Computed values

Calculations on the (101) surface plane of tetragonal NaAsN<sub>2</sub> in I-42d, #122 with r2SCAN (remark: may be polar) yield a specific surface energy of 1.75 J m-2.
With r2SCAN+rVV10, we obtain for monoclinic BiSbS in C2/m, #12 an E<sub>form</sub> of -0.20 eV atom⁻¹.
With r2SCAN+U, we obtain for MnVO4 in C2/c a net magnetization of 0.00 μ_B/atom.
With HSE06, we obtain for alpha-aluminium arsenate a calculated minimum vertical gap between the valence and conduction bands of 6.40 eV.
With r2SCAN+rVV10, we obtain for TiPt3Sb5 in P21 (remark: the magnetic order is undecided) a max. atomic moment of 0.99 μ_B, a net magnetization of 0.03 T, an absolute value of the spin polarization at E<sub>F</sub> of 75 % and an energetic preference for ferromagnetism over the lowest-lying alternative ordering of 0.0 meV per magnetic atom.
With r2SCAN, we obtain for Heusler Cu<sub>2</sub>ZrAl a ρ of 6.82 g/cm^3, an E<sub>compound</sub> − E<sub>competing</sub> phases of 8 meV/atom, an atomization energy per atom of 4.66 eV atom⁻¹ and a density of states at the Fermi level of 0.30 per eV per atom.
Calculations on NiIn2Sb3 in Amm2 with r2SCAN+rVV10 yield a ρ of 6.33 g/cm^3, an E<sub>compound</sub> − E<sub>competing</sub> phases of 67 meV/atom, an atomization energy per atom of 3.26 eV atom⁻¹ and a density of states at the Fermi level of 0.22 per eV per atom.
With r2SCAN+rVV10, we obtain for BaHgIn2Te4 in P4/nbm a G-modulus of 17 GPa and a Young's modulus of 42 GPa.
With rev-vdW-DF2, we obtain for monoclinic (CH<sub>3</sub>Cl)<sub>2</sub>(Cl<sub>2</sub>) in C2/m, #12 a calculated bandgap of 2.78 eV.
Calculations on triclinic AlSiO<sub>2</sub>(BO<sub>3</sub>) in P-1, #2 with r2SCAN+rVV10 yield an atomic volume of 9.8 Å³ per atom.
With r2SCAN+rVV10, we obtain for triclinic HC(NH<sub>2</sub>)<sub>2</sub>FeS<sub>2</sub> in P-1, #2 a max. atomic moment of 3.29 μ_B, a net magnetization of 0.00 T and an energetic preference for ferromagnetism over the lowest-lying alternative ordering of -600 meV per magnetic atom.
Calculations on tetragonal Li<sub>4</sub>Pm<sub>2</sub>TlIn in P4/mmm, #123 with r2SCAN+rVV10 (remark: 4f levels left out) yield a calculated bandgap of 0.00 eV.
Calculations on monoclinic MgNiSi<sub>2</sub>O<sub>6</sub> in P2<sub>1</sub>/c, #14 (double counting: following, bands: pbesol, kelvin: 600) with PBEsol+DMFT at 600 K, paramagnetic yield a calculated energy gap of the paramagnetic state from dynamical mean-field theory of 6.1 eV, a largest long-lived local moment of the paramagnet along a single axis from dynamical mean-field theory of 1.89 μ_B and a largest DMFT instantaneous local moment m<sub>inst</sub> along the spin quantisation axis of 1.92 μ_B.
With r2SCAN+rVV10, we obtain for the (100) surface plane of orthorhombic Li<sub>2</sub>SnTe<sub>3</sub> in Cmc2<sub>1</sub>, #36 an ionization potential of 5.50 eV.
Calculations on trigonal NbMn<sub>2</sub>C<sub>2</sub> in P-3, #147 with PBEsol yield a net magnetization of 0.20 μ_B/atom.
With a search for other structures (HSE06, from learned potentials' guesses), we obtain for hexagonal CaBe<sub>3</sub>O<sub>4</sub> in P-62c, #190 a relative energy of the lowest competing CSP structure (this crystal = 0) of -6 meV/atom.
Calculations on RbInGeCl6 in P21 with r2SCAN yield a ρ of 2.83 g/cm^3, an E<sub>compound</sub> − E<sub>competing</sub> phases of 60 meV/atom and an atomization energy per atom of 3.05 eV atom⁻¹.
Calculations on Fe3Ge in Pmmn with r2SCAN yield a max. atomic moment of 2.72 μ_B, a net magnetization of 1.85 T, an absolute value of the spin polarization at E<sub>F</sub> of 24 % and an energetic preference for ferromagnetism over the lowest-lying alternative ordering of 30.9 meV per magnetic atom. Experiment gives Fe3Ge (Ni3Sn type, P63/mmc) a saturation moment per atom of 1.43 μB. Experiment gives Fe3Ge (Pm-3m) an ordered moment of 2.2 μB (for Fe, magnetization and Mossbauer spectroscopy).
With r2SCAN+rVV10, we obtain for GeV2S5 in C2 an atomic volume of 20.6 Å³ per atom.
Calculations on Gd3Nb4O3 in Pm with r2SCAN yield a ρ of 8.25 g/cm^3, an E<sub>compound</sub> − E<sub>competing</sub> phases of 93 meV/atom, an atomization energy per atom of 6.40 eV atom⁻¹ and a density of states at the Fermi level of 0.58 per eV per atom.
Calculations on Bi2Zn2Mn3In4Te8 in Pmm2 with r2SCAN+rVV10 (remark: the magnetic order is undecided) yield a net magnetization of 0.00 μ_B/atom.
With r2SCAN, we obtain for tetragonal YFe<sub>4</sub>Al<sub>8</sub> in I4/mmm, #139 a G-modulus of 89 GPa and a Young's modulus of 213 GPa.
Calculations on tetragonal Ti<sub>2</sub>Sb in I4/mmm, #139 with r2SCAN yield an energy liberated on incorporation of H<sub>2</sub> of 1.68 eV per molecule and a first-step gravimetric H<sub>2</sub> capacity of 0.23 %.
With r2SCAN+DMFT at 600 K with a fixed double counting, paramagnetic, we obtain for tetragonal Co<sub>4</sub>Ni<sub>5</sub> in I4/mmm, #139 (double counting: fixed, bands: r2scan, kelvin: 600) an E<sub>g</sub> (DMFT, paramagnetic) of 0.0 eV, a largest long-lived local moment of the paramagnet along a single axis from dynamical mean-field theory of 0.84 μ_B and a largest DMFT instantaneous local moment m<sub>inst</sub> along the spin quantisation axis of 1.60 μ_B.